Formula & Symmetry & Case & Theory & V/N [Å³/atom] & measured \\
\hline
B2 RuZr & Pm$\bar{3}$m, #221 & - & rev-vdW-DF2 & 17.4 & volume = 17.21 Å³/atom (diffraction) \\
TaNbO5 & P2/m & +1.2% biaxial strain in the (001) plane & r2SCAN meta-GGA & 17.6 & - \\